DFT results

## wurtzstannite copper cadmium germanium sulfide
r²SCAN0 results
calculated band gap: 2.71 eV
observed: band gap = 2.04 eV (powder, external quantum efficiency edge)